Calculated properties

| compound | space group | system | method | result | observed |
|---|---|---|---|---|---|
| rutile titanium dioxide | P42/mnm | +3% biaxial strain in the (100) plane, other dimensions held | DFT (r2SCAN) | energy relative to the unstrained structure 31.50 meV atom⁻¹; average of the two in-plane principal stresses (tension taken as positive) 15.21 GPa | - |
| wurtzite InN | P63mc | -0.75% biaxial strain in the (10-10) plane | PET-MAD-S 1.6+D3(BJ) (machine-learned potential) | volume per atom 15.3 Å3/atom | unstrained InN (P63mc): volume 15.39 Å³/atom (diffraction) |